Calculated properties

[PBEsol] Ag2YBiTe4 in P2/m: Hill-averaged shear modulus GH = 19.45 GPa, E_Hill = 52.54 GPa, Poisson's ratio νH in the Hill approximation = 0.350, vL (polycrystal) = 3.333 km s⁻¹, transverse sound velocity vt of the polycrystalline aggregate = 1.600 km s⁻¹, Debye temperature from elastic wave velocities = 176.4 K
[DD-r2SCANH] BeCd4Se3Te2 in Imm2: calculated band-gap energy = 1.75 eV
[HSE06] InVO4 in F-43m: atomic volume = 26.0 Å³/atom; vs measured: InVO4 (Cmcm): volume 13.53 Å³/atom (diffraction)
[r2SCAN] Ta3NbCo4Ge4 in P-43m: mass per unit volume = 10.61 g cm⁻³, mean distance to the closest neighbouring atom = 2.453 angstrom, lattice constant a = 5.665 angstrom, average distance from Nb to its 4 nearest neighbors = 2.454 angstrom, average distance from Ta to its 4 nearest neighbors = 2.453 angstrom
[HSE06] Co3PtN in Pm-3m, -2% (001) biaxial strain (remark: without LO-TO splitting): ω_max(Γ) = 731 cm-1
[PBEsol] Ga4AlN5 in I-4m2: minimum optical phonon frequency ω_min at the Γ point (imaginary modes negative) = 128.2 cm-1, direction-averaged lattice contribution to the thermal conductivity at 300 K = 108.6 W/m·K, in-plane (⊥ c) lattice thermal conductivity at 300 K = 125.5 W/m·K, directionally averaged lattice thermal conductivity at 300 K without isotope scattering = 121.7 W/m·K
[AM05] MgNb2O6 in C2/m (remark: doubtful: it includes the strain energy of another functional's geometry): E − E(Pbcn) = 56.55 meV atom⁻¹
[r2SCAN+SOC] PdIn2 in I4/mcm (remark: doubtful): density of states within about 0.2 eV of the Fermi energy = 0.351 states/eV per atom
[LAK] WMo2Cr in F-43m, -0.75% (001) biaxial strain: energy relative to the unstrained structure = 3.112 meV atom⁻¹, average in-plane stress (tensile positive) = -4.318 GPa
[revPBE0] Ca3Hf2O7 in I4/mmm: calculated direct band gap = 6.316 eV
[r2SCAN] B4PAsSb2 in Pmm2: mass per unit volume = 5.344 g cm⁻³, mean distance to the closest neighbouring atom = 2.123 angstrom, lattice constant a = 3.499 angstrom, lattice constant b = 3.502 angstrom, lattice constant c = 9.957 angstrom, ⟨dNN⟩ (B site, 4-fold coordination) = 2.150 angstrom
[PBEsol] CdHg2Zn2S5 in I-4m2: reciprocal of the direction-averaged inverse hole effective mass = 0.189 m₀, Hill-averaged shear modulus GH = 21.58 GPa, E_Hill = 58.47 GPa, c11 = 101.5 GPa, c12 = 38.74 GPa
[rev-vdW-DF2] TaSnSe2 in P-6m2: minimum optical phonon frequency ω_min at the Γ point (imaginary modes negative) = 27.72 cm-1
[SevenNet-l3i5 (machine-learned potential)] Sc2TiPt3 in Immm: atomic volume = 18.1 Å³/atom
[r2SCAN+SOC] Sr2NiAuN in P4/mmm: atomic volume = 20.7 Å³/atom
[PBEsol] Hf4C3O in Cmmm: bulk modulus B0 = 244 GPa
[HSE06] Ag2PbCdCl6 in R3: calculated band-gap energy = 3.99 eV
[PET-MAD-S 1.6+D3(BJ) (machine-learned potential)] Cs2NaInH6 in Fm-3m: atomic volume = 17.0 Å³/atom
[r2SCAN] HfZr3Sb2 in P1 (remark: doubtful: differences from other cells or methods may come from unequal k-meshes, smearings or other settings): maximum phonon frequency at Γ (simulation cell) = 263.9 cm-1
[r2SCAN-L] YNi6P4 in P-6m2: density of states within about 0.4 eV of the Fermi energy = 0.536 states/eV per atom
[MACE-MPA-0+D3(BJ) (machine-learned potential)] Sr3Sc2Cu2O5Te2 in I4/mmm: minimum optical phonon frequency ω_min at the Γ point (imaginary modes negative) = -68.64 cm-1
[HSEsol] LaBi2O4Cl in P4/mmm: calculated direct band gap = 2.563 eV; vs measured: LaBi2O4Cl (P21/c): band gap 2.79 eV (powder, optical absorption edge)
[r2SCAN] zinc-blende InP in F-43m, -2.25% biaxial strain in the (110) plane (remark: without LO-TO splitting): ω_max(Γ) = 310 cm-1; vs measured: unstrained InP (zinc blende (B3), F-43m): highest zone-centre phonon 306.9 cm⁻¹ (confocal micro-Raman)
[PBEsol] Ca3Ag2Zn in Cmmm: density of states within about 0.2 eV of the Fermi energy = 0.790 states/eV per atom, Hill-averaged shear modulus GH = 15.99 GPa, E_Hill = 42.39 GPa, direction-averaged ωp = 5.871 eV, mean ρ0 × λ over crystal directions = 9.707 10⁻¹⁶ Ω m², Poisson's ratio νH in the Hill approximation = 0.326